First-principles data

1. Be2RuPt (space group P4/mmm, No. 123): DFT-PBEsol near-Fermi-level density of states (DOS, window half-width ≈ 0.2 eV) 0.594 states/eV per atom, average vF 4.950 10⁵ m/s, polycrystalline shear modulus in the Voigt-Reuss-Hill approximation 114.6 GPa, Young's modulus E in the Hill approximation 296.3 GPa, second-order elastic constant C11 389.9 GPa, second-order elastic constant C12 180.2 GPa
2. CoAuCu2Sn4 (space group P3m1, No. 156), -3% [11-20] uniaxial strain: DFT (r2SCAN) near-Fermi-level density of states (DOS, window half-width ≈ 0.2 eV) 0.358 states/eV per atom, strain energy 4.976 meV atom⁻¹, axial stress under uniaxial loading (tensile positive) -2.645 GPa
3. aluminium (Al) (space group I41/amd, No. 141): DFT-PBEsol near-Fermi-level density of states (DOS, window half-width ≈ 0.2 eV) 0.494 states/eV per atom, average vF 13.81 10⁵ m/s
4. LiRhSc2 (space group Fm-3m, No. 225): DFT-PBEsol near-Fermi-level density of states (DOS, window half-width ≈ 0.2 eV) 0.622 states/eV per atom, average vF 4.042 10⁵ m/s, polycrystalline shear modulus in the Voigt-Reuss-Hill approximation 33.22 GPa, Young's modulus E in the Hill approximation 89.03 GPa, second-order elastic constant C11 148.1 GPa, second-order elastic constant C12 65.15 GPa
5. AuGaO2 (space group P63/mmc, No. 194), lattice parameters set to AgGaO2 values: DFT-PBE (remark: doubtful) near-Fermi-level density of states (DOS, window half-width ≈ 0.2 eV) 0.055 states/eV per atom
6. ordered HgS0.75Se0.25 (space group R-3m, No. 166), pressurized to 1.5 GPa: PW91 near-Fermi-level density of states (DOS, window half-width ≈ 0.2 eV) 0.382 states/eV per atom
7. GeSi6C (space group Pm, No. 6): DFT (LDA) (remark: doubtful) near-Fermi-level density of states (DOS, window half-width ≈ 0.2 eV) 0.099 states/eV per atom
8. KLaNb2O6 (space group P4/mmm, No. 123): WC near-Fermi-level density of states (DOS, window half-width ≈ 0.2 eV) 0.290 states/eV per atom
9. SrNbPS6 (space group P312, No. 149): DFT (r2SCAN) (remark: doubtful) near-Fermi-level density of states (DOS, window half-width ≈ 0.2 eV) 0.065 states/eV per atom
10. TiWO5 (space group Amm2, No. 38), +4.5% [001] uniaxial strain: DFT-PBE (remark: doubtful) near-Fermi-level density of states (DOS, window half-width ≈ 0.2 eV) 0.080 states/eV per atom
11. CoPt3GeSi3 (space group Pm, No. 6), -2% equibiaxial strain in (010): DFT-PBE near-Fermi-level density of states (DOS, window half-width ≈ 0.2 eV) 0.280 states/eV per atom, strain energy 8.578 meV atom⁻¹, average in-plane stress (tensile positive) -4.610 GPa
12. Sr2RuTaO6 (space group P4/mmm, No. 123): DFT-PBEsol near-Fermi-level density of states (DOS, window half-width ≈ 0.2 eV) 0.300 states/eV per atom, spin polarization near the Fermi level -18.80 %, largest on-site spin moment 0.717 Bohr magnetons
13. nickel(II) selenide (NiSe), two-dimensional crystal: DFT (LDA) near-Fermi-level density of states (DOS, window half-width ≈ 0.2 eV) 1.393 states/eV per atom, spin polarization near the Fermi level -22.15 %, largest on-site spin moment 0.468 Bohr magnetons
14. C1b NiMnSb, +2.4% strain along [001], no Poisson relaxation: DFT-PBEsol near-Fermi-level density of states (DOS, window half-width ≈ 0.2 eV) 0.248 states/eV per atom, average vF 7.964 10⁵ m/s, spin polarization near the Fermi level 95.93 %, largest on-site spin moment 3.549 Bohr magnetons, strain energy 5.134 meV atom⁻¹, axial stress under uniaxial loading (tensile positive) 4.255 GPa [measured: unstrained NiMnSb (F-43m): ordered moment = 3.85 μB (for Mn, XMCD sum rules)]
15. Ti2TaMoSi4 (space group Pmm2, No. 25): DFT-PBEsol near-Fermi-level density of states (DOS, window half-width ≈ 0.2 eV) 0.450 states/eV per atom
16. YSbTe4 (space group P-6m2, No. 187), pressurized to 3 GPa: DFT (r2SCAN) near-Fermi-level density of states (DOS, window half-width ≈ 0.2 eV) 0.566 states/eV per atom
17. tantalum monocarbide (TaC) (space group P-6m2, No. 187), lattice parameters set to TaN values: PW91 near-Fermi-level density of states (DOS, window half-width ≈ 0.2 eV) 0.714 states/eV per atom, average vF 4.172 10⁵ m/s
18. YZn3C2 (space group P6/mmm, No. 191): WC near-Fermi-level density of states (DOS, window half-width ≈ 0.2 eV) 0.411 states/eV per atom
19. MnFeCo2 (space group P2/m, No. 10), +3% [100] uniaxial strain: DFT-PBE (remark: doubtful) near-Fermi-level density of states (DOS, window half-width ≈ 0.2 eV) 0.964 states/eV per atom
20. TaIr3 (space group Pm-3m), on the lattice of HfIr3: DFT (LDA) near-Fermi-level density of states (DOS, window half-width ≈ 0.2 eV) 0.371 states/eV per atom, average vF 6.127 10⁵ m/s
21. WReSe2Te2 (space group P-6m2): DFT (LDA) near-Fermi-level density of states (DOS, window half-width ≈ 0.2 eV) 0.472 states/eV per atom
22. La2NiTiO6 (space group P4/mmm, No. 123): DFT (LDA) near-Fermi-level density of states (DOS, window half-width ≈ 0.2 eV) 0.186 states/eV per atom, spin polarization near the Fermi level 4.40 %
23. Mg2Sn2As3 (space group R3m, No. 160): DFT-PBEsol near-Fermi-level density of states (DOS, window half-width ≈ 0.2 eV) 0.316 states/eV per atom
24. Hf3Nb2N5 (space group R-3m, No. 166), -0.5% [1-100] uniaxial strain: DFT (r2SCAN) near-Fermi-level density of states (DOS, window half-width ≈ 0.2 eV) 0.334 states/eV per atom, strain energy 0.358 meV atom⁻¹, axial stress under uniaxial loading (tensile positive) -1.921 GPa